Computed values

crystal	symmetry	system	method	result	lab value
Pt-Cu-Al compound PtCuAl3	P3m1, #156	-1% (0001) biaxial strain	GGA-PBE	a-axis length 4.197 Å; lattice constant c 5.098 Å; volumetric mass density 7.249 g cm⁻³; average nearest-neighbour interatomic distance 2.494 Å; min. Al–1NN distance 2.460 Å; longest Al–neighbour distance in the first coordination sphere 3.060 Å	-
tungsten rhenium selenide (WReSe4)	Cm, #8	-0.8% (100) biaxial strain	PBE+D3(BJ)	a-axis length 13.08 Å; lattice parameter b 3.208 Å; lattice constant c 5.640 Å; volumetric mass density 9.737 g cm⁻³; average nearest-neighbour interatomic distance 2.513 Å; min. Re–1NN distance 2.493 Å	-
hexagonal BaCl2	-	uniaxially strained by -1.5% along [11-20]	GGA-PBEsol	a-axis length 7.985 Å; lattice constant c 4.603 Å; volumetric mass density 4.125 g cm⁻³; average nearest-neighbour interatomic distance 3.094 Å; min. Ba–1NN distance 2.996 Å; longest Ba–neighbour distance in the first coordination sphere 3.344 Å	unstrained BaCl2 (Pnma): density 3.9 g/cm³ (given as relative density); unstrained BaCl2 (hexagonal, P-62m): a = 8.113, c = 4.675 Å
erbium iron carbide (Er2FeC4)	Ibam, #72	-	GGA-PBE	a-axis length 7.444 Å; lattice parameter b 9.496 Å; lattice constant c 4.992 Å	a = 7.506 Å (polycrystal, powder diffraction, on the paper's own axes)
SnSb2Te4	-	two-dimensional structure	GGA-PBE	a-axis length 4.369 Å; average nearest-neighbour interatomic distance 3.082 Å; thickness between the outermost atoms 11.14 Å	-
SiGe5N8	Cc	-0.8% biaxial strain in the (001) plane	GGA-PBEsol	a-axis length 8.097 Å; lattice parameter b 13.95 Å; lattice constant c 5.930 Å; volumetric mass density 4.990 g cm⁻³; average nearest-neighbour interatomic distance 1.794 Å; min. Si–1NN distance 1.729 Å	-
diamond-cubic Ge	-	-	LDA	a-axis length 5.626 Å; volumetric mass density 5.418 g cm⁻³; average nearest-neighbour interatomic distance 2.436 Å	a = 5.658 Å (diamond, table headed low temperature), density 5.36 g/cm³ (298 K)
21R-SiC	R3m	-	GGA-PBE	a-axis length 3.095 Å; lattice constant c 53.14 Å; volumetric mass density 3.172 g cm⁻³; average nearest-neighbour interatomic distance 1.895 Å; min. C–1NN distance 1.894 Å; longest C–neighbour distance in the first coordination sphere 1.903 Å	a = 3.073, c = 52.78 Å (21R); SiC (2H wurtzite, P63mc): density 3.2 g/cm³ (single crystal, X-ray density, X-ray diffraction)